Simulation summary

Crystal	Symmetry	System	Method	Remark	Result	measured
B1 yttrium nitride	-	Lu atom occupying an Y lattice site, 1 in every 16 substituted	DFT-PBEsol	-	calculated HOMO-LUMO gap 0.048 eV	-
β-gallium selenide	-	Cr atom occupying a Ga lattice site, 1 in every 16 substituted	rev-vdW-DF2	-	calculated HOMO-LUMO gap 0.000 eV	-
rhombohedral AlNbC₂	R3̄m	(112̄0) slab, film thickness 6.2 Å	DFT-PBEsol	-	specific surface energy 2.85 J m-2	-
orthorhombic Y₅Bi₄Sb	Immm	-	MACE-MPA-0 (machine-learned potential)	-	compression modulus 53 GPa	-
orthorhombic C₂N₂H₅Cl	Cmc2₁	ultrathin sheet, 1-layer-thick film	r2SCAN+D3(BJ)	-	electron band mass 4.27 m₀	-
monoclinic Zr₂TiC₂	C2/m	(010) slab, film thickness 7.0 Å	DFT (LDA)	-	N(E) within ~0.2 eV of EF 0.553 states/eV per atom	-
rhombohedral Pt₂NiAl₃	R3m	In atom occupying an Al lattice site (site 1 of 3), 1 in every 12 substituted	PBEsol+DMFT	-	largest local d moment surviving at long times in the paramagnet 0.151 μB; max. d-shell μ_inst 1.036 μB	-
orthorhombic CaTi₂O₄	Cmcm	Sc atom occupying a Ca lattice site, 1 in every 6 substituted	DFT (LDA)	doubtful: it includes the strain energy of another functional's geometry	ΔE_sub 0.22 eV	-
trigonal HfTiInN	P3̄m1	neutral Ti antisite on the In site, 32-atom host supercell	r2SCAN+SOC	-	N(E) within ~0.4 eV of EF 0.498 states/eV per atom	-
orthorhombic Ni₅In	Cmmm	(100) slab, film thickness 5.5 Å	AM05	doubtful: it includes the strain energy of another functional's geometry	specific surface energy 2.32 J m-2	-
Nb5W2Mo5	C2/m	V substituting for Nb (next to 6 Mo, 6 Nb and 2 W), 1 in 15	DFT-PBEsol	-	ΔE_sub 0.11 eV	-
hexagonal Au₇Cu₂	P6̄2m	(101̄0) slab, film thickness 13.3 Å	vdW-DF-cx	-	N(E) within ~0.2 eV of EF 0.263 states/eV per atom	-
Hf5Cu3	P4/mmm	neutral N interstitial, 32-atom cell	r2SCAN+SOC	-	N(E) within ~0.4 eV of EF 0.726 states/eV per atom	-
orthorhombic TiMoSi	Pnma	(001) slab, film thickness 12.0 Å	HISS	-	calculated VBM–CBM gap 0.00 eV	-
trigonal Mg₂B	P3̄m1	C atom occupying a B lattice site, 1 in every 18 substituted	r2SCAN+SOC	-	N(E) within ~0.4 eV of EF 0.278 states/eV per atom	-
Pd4Au3	Immm	(001) surface, 9.9 Å film	DFT-HSE06	-	calculated VBM–CBM gap 0.00 eV	-
tetragonal CoPt₂Pd	P4/mmm	-	DFT-r2SCAN	-	N(E) within ~0.2 eV of EF 0.816 states/eV per atom; average electron speed at the Fermi level 4.879 10⁵ m/s; spin polarization ratio near the Fermi energy -46.63 %; highest spin moment of any atom 2.247 μB	-
tetragonal BeCdGe₂As₄	I4̄	Bi atom occupying a Cd lattice site, 1 in every 5 substituted	DFT-r2SCAN	-	lattice parameter a 5.714 Å; unit-cell edge length c 11.24 Å; average distance from the dopant site to its 4 nearest neighbors 2.818 Å; relative change in volume per atom 2.268 %	-
trigonal TaWSe₃Te	P3m1	Nb atom occupying a Ta lattice site (next to 3 Se and 3 Te), 1 in every 8 substituted	HSE03	doubtful: the cells may differ in a second way, such as a distortion that only some of them made, so their differences needn't come from the stated change	N(E) within ~0.4 eV of EF 0.310 states/eV per atom	-
trigonal Sr₃Ag₂Zn₂P₄	P3̄m1	Te atom occupying a P lattice site (3-fold site), 1 in every 12 substituted	PET-OMAD-S (machine-learned potential)	-	ΔE_sub 0.19 eV	-
tetragonal MnAuAg	I4mm	(110) slab, film thickness 9.4 Å	HSEsol	-	vacuum work function 4.43 eV	-
Fe2P-type Pd₂Ge	-	-	DFT-r2SCAN	-	atomic volume 15.1 Å³/atom	-
Lu2SiO5	P21/c	Nb substituting for Lu (site 2 of 2), 1 in 8	HSEsol	-	calculated max. energy gap near EF 3.137 eV; calculated HOMO-LUMO gap 2.568 eV; net magnetic moment of the simulation cell (spin only) 2 μB; highest spin moment of any atom 1.180 μB	undoped Lu2SiO5 (C2/c): optical gap = 6.6 eV (8 K)
tetragonal K₃CrO₈	I4̄2m	neutral Li interstitial, 24-atom host supercell	PBEsol+SOC	-	net magnetic moment of the simulation cell (spin only) 3 μB; highest spin moment of any atom 1.904 μB; magnitude of the largest atomic orbital magnetic moment 0.035 μB	-